Al2CS(11-20) surface [R3m], 6.9 Å thick by r2SCAN -> ionization potential 4.91 eV
In2AlP3(010) surface [Cc], 6.1 Å thick by LDA -> ionization potential 5.51 eV
Bi2InSbTe6 [Pm], 2D form, 1-layer by r2SCAN+rVV10 (remark: doubtful) -> ionization potential 5.27 eV
silver copper sulfide(100) surface [Cmcm], 7.8 Å thick by PBE -> ionization potential 5.55 eV
alpha-GeSe [Pnma], sheet, 2 layers by PBE -> ionization potential 4.51 eV [lab value: GeSe (orthorhombic (GeS-type, Pnma)): ionisation energy 5.47 eV (photoemission)]
ytterbium dihydride(001) surface [Pnma], 9.8 Å thick by PBEsol (remark: 4f levels left out) -> ionization potential 4.34 eV
GaAlO3 [R3c], (11-20) surface, 4.9 Å film by PBE -> ionization potential 6.79 eV
HgPSe3 [C2/c], sheet, 2 layers by r2SCAN+D3(BJ) -> ionization potential 6.02 eV
CsCl-type cesium auride(110) surface, 9.3 Å thick by HSE06@PBE -> ionization potential 4.03 eV [lab value: CsAu (Pm-3m): ionisation energy 4 eV (photoemission threshold)]
RbCuTe(100) surface [P4/nmm], 9.4 Å thick by PBEsol -> ionization potential 2.92 eV
HfPtS2Se2 [Pm], 2D form, 2 ML by rev-vdW-DF2 (remark: doubtful) -> ionization potential 5.95 eV
lanthanum copper oxyselenide(100) surface [P4/nmm], 8.0 Å thick by PBE+U+D3 -> ionization potential 3.70 eV
Al2Si2O7, (001) surface slab, thickness: approx. 9 Å, indexing: ordered cell by PW91 -> ionization potential 6.99 eV
Ga2Al3As3Sb2(11-20) surface [R3m], 4.2 Å thick by PBEsol -> ionization potential 5.29 eV
ZrSn2S6, 2D form by WC -> ionization potential 6.65 eV
Zr8S8Te3Se5, 2D form by PBE -> ionization potential 5.12 eV
wurtzite cadmium(II) sulfide(10-10) surface, 10.7 Å thick by LDA -> ionization potential 6.06 eV [lab value: CdS (P63mc): ionisation energy 7.26 eV (photoemission)]
BiSc2SbSe2Te4, 2D form by HSE06 (remark: doubtful) -> ionization potential 5.59 eV
In4Ga4Se3STe4, 2D form by HSE06@PBE (remark: doubtful) -> ionization potential 5.79 eV
sodium yttrium sulfide(11-20) surface [R-3m], 8.0 Å thick by r2SCAN -> ionization potential 5.21 eV
KHgAs(11-20) surface [P6_3/mmc], 9.0 Å thick by PBEsol -> ionization potential 3.89 eV
Al5PAs3Sb(010) surface [Cm], 6.1 Å thick by HSE06@PBE -> ionization potential 5.65 eV
BiSbSe3 [R3m], sheet, 1 layer by LDA -> ionization potential 5.86 eV
GaAl2SbAs2(11-20) surface [P3m1], 8.4 Å thick by PBE -> ionization potential 5.01 eV
In4GaAs5(100) surface [Imm2], 8.6 Å thick by PBE -> ionization potential 4.91 eV
alpha-molybdic oxide, 2D form, 1-layer by r2SCAN -> ionization potential 8.86 eV [lab value: MoO3 (Pnma): ionisation energy 9.5 eV]
HfSi4C5(100) surface [I-4], 3.5 Å thick by r2SCANh (remark: doubtful: the step to a band edge, which was taken from another method's bands, may not hold here) -> ionization potential 4.38 eV
SrZrO3 [Pnma], (100) surface, 5.8 Å film by r2SCAN -> ionization potential 5.28 eV
hexagonal diamond silicon(0001) surface, H-capped slab of thickness 15.9 Å by PBE -> ionization potential 4.53 eV
WS2 [P63/mmc], sheet, 3 layers by PBE -> ionization potential 5.14 eV [lab value: WS2 (R3m): ionisation energy 5.74 eV (film, 1 layer)]
CuSi2N3(110) surface [Cmc2_1], 9.5 Å thick by PBEsol -> ionization potential 4.74 eV
zinc blende aluminium phosphide(110) surface, 3.9 Å thick by PBE -> ionization potential 6.06 eV